compound & symmetry & system & measured & method & remark & calculated band gap [eV] \\
\hline
cadmium iodide & - & sheet & - & HSE06 & - & 3.5 \\
Fe3ScC & Pm-3m & on the lattice of Fe3AlC & - & LDA & - & 0.0 \\
ordered Mg$_{0.5}$Zn$_{0.5}$O & P3m1 & ordering with P3m1 symmetry, 12% of pairs unlike & Mg0.5Zn0.5O (alloy, P63mc): band gap = 4.5 eV (film) & PBE+D3(BJ) & - & 1.3 \\
Hf$_2$SnGeO$_8$ & Immm & - & - & HSE06@PBE & - & 3.8 \\
zinc metastannate & C2/m & - & ZnSnO3 (phase not stated): band gap = 3.5 eV (1e+20 carriers per cm³) & PBE0@PBE & - & 3.1 \\
β-lithium gallate & - & ε_[010] = -1%, uniaxial & unstrained LiGaO2 (Pna21): band gap = 5.6 eV (powder, optical band gap) & PBEsol & - & 3.3 \\
HfTi$_2$N$_3$ & Immm & ε_[100] = +2.4%, uniaxial & - & rev-vdW-DF2 & - & 0.0 \\
Sr$_3$HfTi$_2$O$_9$ & P4/mmm & shear strain of +6.75% between the [100] and [001] directions & - & r2SCAN & doubtful: the cells may differ in a second way, such as a distortion that only some of them made, so their differences needn't come from the stated change & 2.4 \\
lithium hexafluoroarsenate & R-3 & shear strain of +3.38% between the [11-20] and [1-100] directions & - & HSE06 & - & 7.5 \\
Cd2Zn2SeSTe2 & P3m1, #156 & cell parameters taken from Hg2Zn2SeSTe2 & - & HSE06 & - & 1.6 \\
Ge3Si2C & Cm & - & - & GFN1-xTB (tight binding) & - & 0.0 \\
InGa$_2$AlO$_6$ & Cm & under 3 GPa & - & HSE06@PBE & - & 3.5 \\
W6AlSiC4 & P-6m2 & +2% uniaxial strain along [1-100], other dimensions held & - & r2SCAN & - & 0.0 \\
ordered Ta$_{0.5}$Nb$_{0.5}$Ru & I4/mmm & under 10 GPa & - & LAK & - & 0.0 \\
HfZrGe$_2$O$_8$ & Pmmm & (001) in-plane biaxial strain of +2%, no out-of-plane cell relaxation & - & PBE & - & 0.6 \\
In2GaAs3 & P3m1 & - & - & HSE06 & - & 0.2 \\